[N12-SX] tetragonal Si₅C in I4̄m2, +2.25% equibiaxial strain in (001), other strain components zero (remark: doubtful): computed band gap = 0.27 eV
[PBEsol] rhombohedral ScAlF₆ (scandium aluminum fluoride) in R3̄: highest zone-centre vibration of the computed cell = 676.3 cm⁻¹, energy of mixing from AlF3 and ScF3 in the R-3c structure = -5.992 meV/atom
[optB86b-vdW] RuRh3 in Pmmm: density of states within about 0.2 eV of the Fermi level = 1.141 states/eV per atom, mean Fermi velocity = 4.528 10⁵ m/s
[PET-OMAD-S (machine-learned potential)] MgGeN2 in R-3m: shear modulus (Hill average) = 152.6 GPa, Young's modulus (Hill average) = 362.1 GPa, highest zone-centre vibration of the computed cell = 675.7 cm⁻¹, Poisson's ratio (Hill average) = 0.186, longitudinal speed of sound in a polycrystal = 8.497 km/s, transverse speed of sound in a polycrystal = 5.275 km/s
[PET-OMAD-S (machine-learned potential)] rhombohedral AlB₅N₆ in R3: bulk modulus = 322 GPa
[r2SCAN] BaSeI in C2/m: volume = 39.8 Å³/atom
[MACE-MPA-0 (machine-learned potential)] rhombohedral SnCs₂S₂O₈ in R3̄m: formation energy = -1.77 eV/atom
[r2SCAN+SOC] tetragonal intermetallic ZrPd₂Ag in I4/mmm: density of states within about 0.2 eV of the Fermi level = 0.389 states/eV per atom, mean Fermi velocity = 5.312 10⁵ m/s
[r2SCAN] W2SiGe3 in C2: density = 11.58 g/cm³, mean distance to the nearest neighbour = 2.639 Å, lattice constant a = 4.719 Å, lattice constant b = 8.224 Å, lattice constant c = 5.111 Å, β of the conventional cell = 117.5 °
[PBEsol] monoclinic Y₂K₂SeS₃ in Cm (remark: doubtful: it relaxed to a cell whose proportions differ from the given one's by over 8%): bulk modulus = 43 GPa
[HSE06] orthorhombic Zn₃Cd₂In₂S₈ (zinc cadmium indium sulfide) in F222, ε_biax = -1.2% in the (001) plane: computed band gap = 2.33 eV
[PET-MAD-S 1.6 (machine-learned potential)] tetragonal Fr₂GeCl₄ in I4/mmm: elastic constant C11 = 43.53 GPa, elastic constant C12 = 10.31 GPa, elastic constant C13 = 12.31 GPa, elastic constant C33 = 43.96 GPa, elastic constant C44 = -4.43 GPa
[SCAN+rVV10] rhombohedral Be₃Ba₃AsP₂H₃ in R3: formation energy = -0.83 eV/atom
[r2SCAN] Sn2Ta2O7 in C2/m: volume = 13.9 Å³/atom; vs experimental value: Sn2Ta2O7 (Fd-3m): volume = 13.04 Å³/atom (diffraction)
[PBEsol+SOC] rhombohedral KErTe₂ (potassium erbium telluride) in R3̄m: computed band gap = 0.00 eV
[BLYP] monoclinic ScNbO₄ (scandium niobium oxide) in C2/m: formation energy = -3.39 eV/atom
[HSEsol] tetragonal intermetallic PtNiCuAl₃ in P4mm: computed band gap = 0.00 eV
[r2SCAN+SOC] tetragonal ordered ZrIn₀.₅Ga₀.₅ in P4/mmm: density of states within about 0.2 eV of the Fermi level = 0.617 states/eV per atom
[LDA] monoclinic Ba₂Sb₂S₅ in P2₁/c: mean electron effective mass = 0.51 m_e
[DD-r2SCANH] tetragonal LuInN₂ (lutetium indium nitride) in I4₁/amd: computed band gap = 2.19 eV
[PBEsol+DMFT] tetragonal Ba₂ZrTiN₄ (barium zirconium titanium nitride) in I4̄: largest lasting moment of a d shell in the paramagnet = 0.047 μB, largest instantaneous moment of a d shell = 1.368 μB
[r2SCAN-L] B20 AlPt, [111] axis strained uniaxially by +2.4%: density of states within about 0.2 eV of the Fermi level = 0.223 states/eV per atom, energy relative to the unstrained cell = 4.863 meV/atom, uniaxial stress, positive in tension = 4.429 GPa
[r2SCAN] cubic intermetallic MgTiCuZn in F4̄3m, external pressure of 10 GPa: volume = 13.9 Å³/atom
[LDA] tetragonal CuTlTe₂ (copper thallium telluride) in I4̄2d: lowest optical phonon at the zone centre (negative if imaginary) = 34.42 cm⁻¹
[rVV10] monoclinic SnHfSe₂Te₂ in C2/m, ε_biax = +1% in the (100) plane: lattice constant a = 14.35 Å, lattice constant b = 3.970 Å, lattice constant c = 7.382 Å, density = 6.501 g/cm³, mean distance to the nearest neighbour = 2.848 Å, shortest distance from Sn to its first shell of neighbours = 2.940 Å
[optB88-vdW] scheelite-type WCaO₄: computed smallest direct gap = 3.859 eV
[HSE06] rhombohedral AgNa₂BiBr₆ (silver sodium bismuth bromide) in R3: computed smallest direct gap = 3.831 eV
[r2SCAN0] Tl2SrPb2Se4 in C2/m: computed smallest direct gap = 2.186 eV
[PBEsol] orthorhombic ordered Sn₀.₂₅Si₀.₇₅ in Imm2, [001] axis strained uniaxially by +0.8%: energy relative to the unstrained cell = 0.561 meV/atom, uniaxial stress, positive in tension = 0.974 GPa
[PET-OMat-S (machine-learned potential)] orthorhombic intermetallic Ta₅Cu in Cmmm: bulk modulus = 181 GPa
[HSE12s] La2HfZrGe2 in C2/m: volume = 25.6 Å³/atom
[PBEsol] Hf2ZrVN4 in P-6m2: bulk modulus = 278 GPa